First-principles data

* BaLa7Mn8O24 (Pm-3m): r2SCAN+U enthalpy of formation -2.9 eV/atom
* AgRhSnS3 (Cmcm): DFT-r2SCAN calculated Eg (with SOC) 0.00 eV
* Ba2BiHfO6 (I4/m): DFT-r2SCAN EFG tensor eigenvalue Vzz for Ba -6.29 ×10²¹ V/m², Ba-site field-gradient asymmetry parameter 0.00, magnitude of the Ba quadrupole coupling constant 35.9 MHz, highest-frequency Ba NQR line 17.9 MHz, EFG tensor eigenvalue Vzz for Bi 0.97 ×10²¹ V/m², Bi-site field-gradient asymmetry parameter 0.00
* Sc2CoNi2 (Immm): DFT-r2SCAN elastic constant C44 8.2 GPa, elastic constant C55 2.2 GPa, elastic constant C66 66.3 GPa
* Ac2RuO6 (P21/c): DFT-r2SCAN 6d orbital population per Ac atom (occupied states) 1.0, occupied Ac 6d band center relative to the valence band maximum -3.13 eV, 5f orbital population per Ac atom (occupied states) 0.4, occupied Ac 5f band center relative to the valence band maximum -2.56 eV, 4d orbital population per Ru atom (occupied states) 5.4, occupied Ru 4d band center relative to the valence band maximum -4.78 eV
* La2RhAgZn (P21/m): DFT-r2SCAN average net Bader charge per La atom 1.31 e, average net Bader charge per Rh atom -1.35 e, average net Bader charge per Ag atom -1.10 e, average net Bader charge per Zn atom -0.17 e
* SrIrF6 (R-3): DFT-r2SCAN NV (300 K) 1.9e+21 cm⁻³, splitting between the top valence band and the next same-spin band 0.00 eV, energy spacing ΔE between the α- and β-spin valence-band tops 0.30 eV
* Y5RhPd4 (P4/mmm): DFT-r2SCAN R(450 nm) 35 %, R(550 nm) 47 %, R(633 nm) 57 %, R(650 nm) 59 %
* BaCuIn2Ge (I4mm): DFT-r2SCAN volume per atom 24 Å3/atom
* ZnO (P63mc): DFT-r2SCAN E above hull 0.0 meV/atom, E_coh per atom 3.79 eV/atom, density 5.73 g cm⁻³; vs measured: ZnO (hexagonal, P63mc): cohesive energy 3.7563 eV per atom (0 K); ZnO (zincite, P63mc): density 5.61 g/cm³
* NbVO4 (Cmm2): r2SCAN+U bulk modulus 203 GPa
* NaZr2(PO4)3 (R-3c): DFT-r2SCAN EFG tensor eigenvalue Vzz for Na -0.72 ×10²¹ V/m², Na-site field-gradient asymmetry parameter 0.00, magnitude of the Na quadrupole coupling constant 1.81 MHz, highest-frequency Na NQR line 0.905 MHz, EFG tensor eigenvalue Vzz for Zr -1.26 ×10²¹ V/m², Zr-site field-gradient asymmetry parameter 0.00
* Ti4BCl6 (P-421m): r2SCAN+U electron DOS effective mass 7.5 m_0, effective DOS Nc (T = 300 K) 5.1e+20 cm⁻³, energy difference from the first conduction band to the next with the same spin 0.00 eV, effective mass of a hole (m*h) 4.0 m_0, DOS effective mass m*_DOS (holes) 6.8 m_0, NV (300 K) 4.4e+20 cm⁻³
* C16H18Se2 (P-1): r2SCAN + spin-orbit coupling spin-orbit-induced spin splitting in the valence band 0.00 meV, spin-splitting coefficient αVB 0.00 eV Å, CB spin splitting 0.00 meV, spin-splitting parameter α of the conduction band 0.00 eV Å
* Nd4V5Si4O22 (P-1): r2SCAN+U elastic constant C45 -1.6 GPa, elastic constant C46 -2.3 GPa, elastic constant C56 1.0 GPa
* FeB4 (P63/mmc): DFT-r2SCAN EFG tensor eigenvalue Vzz for Fe -2.95 ×10²¹ V/m², Fe-site field-gradient asymmetry parameter 0.00
* AgZn (Cmmm): DFT-r2SCAN volume per atom 16 Å3/atom; vs measured: AgZn (Pm-3m): volume 15.72 Å³/atom (diffraction)
* FrLiF2 (C2/c): DFT-r2SCAN minimum Li–F interatomic distance 1.84 Å, minimum Fr–F interatomic distance 3.02 Å
* Ba3MnPaS6 (R-3c): r2SCAN+rVV10 maximum local spin magnetic moment μ_spin within a sphere 4.31 μB, energy of the lowest competing magnetic order relative to the lowest altermagnetic order -6.0 meV per magnetic atom
* Ti2Nb4Ge3C3 (C2/c): DFT-r2SCAN volume per atom 14 Å3/atom
* La2IrAgAl (P21/m): DFT-r2SCAN Re(ε) at 633 nm -2.1, imaginary part of the dielectric constant at a wavelength of 633 nm 16
* CeNi(PO4)2 (P-3m1): r2SCAN+U electron DOS effective mass 34 m_0, effective DOS Nc (T = 300 K) 5e+21 cm⁻³, energy difference from the first conduction band to the next with the same spin 0.00 eV, effective mass of a hole (m*h) 2.6 m_0, DOS effective mass m*_DOS (holes) 3.4 m_0, NV (300 K) 1.5e+20 cm⁻³
* Ag2ZnAl (Imm2): DFT-r2SCAN plasma energy ħω_p 7.50 eV, rms Fermi velocity ⟨v_F²⟩^(1/2) 13.7 ×10⁵ m/s, ρλ 12.4 ×10⁻¹⁶ Ω m², min. plasma freq. 7.15 eV, largest intraband plasma frequency 8.08 eV, figure of merit ρλ along the optimal transport axis 10.9 ×10⁻¹⁶ Ω m²
* SnVF4 (C2/c): r2SCAN+U elastic constant C46 -6.6 GPa